DFT results

Mn (Im-3m, #229), P = 9 GPa; DFT (PBEsol) (remark: doubtful); magnetization M 0.55 μB/atom
MnNi (Amm2, #38), P = 15 GPa; r2SCAN+rVV10; magnetization M 0.00 μB/atom
CaTiMn4Si4 (C2/m); DFT (PBEsol); magnetization M 0.66 μB/atom
MnCoSi2O6 (C2/c); DFT (r2SCAN); magnetization M 0.00 μB/atom
Rb2In2V2O7 (P-31m); PBE+U; magnetization M 0.31 μB/atom
AgInPdRe (F-43m, #216), P = 4 GPa; SCAN; magnetization M 0.60 μB/atom
GdB5C (P4mm), on the lattice of LaB5C; DFT (PBE); magnetization M 0.94 μB/atom
C₂In₂Mn₃Re₃ (Pmmm, #47); DFT (PBE) (remark: not the ground state); magnetization M 0.72 μB/atom
Fe7Pd (Cmmm); DFT (r2SCAN); magnetization M 2.41 μB/atom
VSeTe, sheet; hybrid DFT (HSE06); magnetization M 0.33 μB/atom
CoZnSiO4 (Imma), -1% biaxial strain in the (100) plane; DFT (LDA); magnetization M 0.00 μB/atom
Co5Ni2Cu (P3m1); LDA (VWN); magnetization M 1.14 μB/atom
FeMg₂O₆, ultrathin sheet; vdW-DF-cx (remark: doubtful: the run may have ended in a false, metastable or unconverged electronic or spin state); magnetization M 0.24 μB/atom
Co2GeSi (Pmn21); MS2; magnetization M 0.25 μB/atom
Mn₂Ni₃Pt₃ (P4mm, #99); DFT (PBEsol); magnetization M 1.15 μB/atom
Bi₂FeO₆Ru (R3, #146), biaxially strained by -4.5% in the (0001) plane, cell otherwise fixed; DFT (PBE); magnetization M 0.39 μB/atom
CaMn2As2 (P-3m1), +2% biaxial strain in the (0001) plane; revPBE; magnetization M 0.00 μB/atom
PbTi2ZrO6 (P4/mmm); DFT (PBEsol); magnetization M 0.12 μB/atom
BiMnO₃ (P4mm, #99); rev-vdW-DF2; magnetization M 0.00 μB/atom; vs expt.: BiMnO3 (phase not stated): saturation moment per atom 0.72 μB (polycrystal, bulk)
Cr₃GaO (Pm-3m, #221), using the Cr₃GaN cell parameters; PW91; magnetization M 0.00 μB/atom
MnTe₂Zn (R-3m, #166); DFT (r2SCAN); magnetization M 1.10 μB/atom
Ga₂Hg₂Mn (Fmmm, #69); vdW-DF-C09 (remark: not the ground state); magnetization M 0.20 μB/atom
FePtNi6 (P4/mmm); DFT (LDA); magnetization M 0.84 μB/atom
PdPt₂Ti (P4mm, #99), using the TiCo₂Pd cell parameters; DFT (PBE) (remark: doubtful); magnetization M 0.07 μB/atom
Cr₃MnSe₄ (P2/m, #10), uniaxially strained by +2.4% along [100]; RPBE; magnetization M 0.10 μB/atom
AsSe₄V (P-6m2, #187); optB88-vdW; magnetization M 0.16 μB/atom
FeNiGe (P63/mmc); DFT (LDA); magnetization M 0.50 μB/atom
ordered VS₁.₅Se₀.₅ (P-6m2, #187), ordered, space group P-6m2, 20% unlike pairs; DFT (r2SCAN); magnetization M 0.31 μB/atom
GdCo5 (P6/mmm); DFT (PBEsol); magnetization M 2.30 μB/atom; vs expt.: saturation moment per atom 0.2667 μB (low-temperature magnetization)
Co₅Fe₈Pd₃ (Cmm2, #35), biaxially strained by +3% in the (001) plane, cell otherwise fixed; DFT (PBE); magnetization M 2.06 μB/atom
O₄VW (Cmmm, #65); DFT (r2SCAN); magnetization M 0.37 μB/atom
VMnFe4 (P-6m2), +1.5% biaxial strain in the (0001) plane; rev-vdW-DF2 (remark: doubtful); magnetization M 1.12 μB/atom